First-principles data

Task: estimate the r²SCAN result for monoclinic Rb<sub>4</sub>AuI<sub>2</sub>Cl in P2/m.
Answer: volume 44.6 Å³ per atom

Task: estimate the PET-OMAD-S (machine-learned potential) result for 4H-silicon carbide (pressure: 5 GPa).
Answer: volume 10.1 Å³ per atom
In experiments on SiC (R3m) at ambient pressure, the volume is 10.36 Å³/atom (diffraction).

Task: estimate the DFT-LDA result for cubic double perovskite strontium aluminum niobate.
Answer: volume 11.4 Å³ per atom

Task: estimate the HSE result for cubic TiPd<sub>3</sub>Si<sub>8</sub> in Pm-3m.
Answer: volume 16.3 Å³ per atom

Q: What does optB88-vdW give for trigonal GaAlNP in P3m1 (under uniaxial strain of -1.5% in the [11-20] direction)?
A: The volume is 15.6 Å³ per atom.

Task: estimate the GGA-PBEsol result for trigonal Mn<sub>2</sub>RuC<sub>6</sub>P<sub>6</sub> in P-31m (remark: not the ground state).
Answer: volume 18.5 Å³ per atom

Q: What does GGA-PBEsol give for rhombohedral zinc cyanamide in R-3m (-2.4% (11-20) biaxial strain)?
A: The volume is 10.3 Å³ per atom.
Experimentally, unstrained ZnCN2 (I-42d) has a volume of 13.16 Å³/atom (293 K, diffraction).

Q: What does HSE12s give for tetragonal Ti<sub>2</sub>CuIn in P4/mmm?
A: The volume is 16.9 Å³ per atom.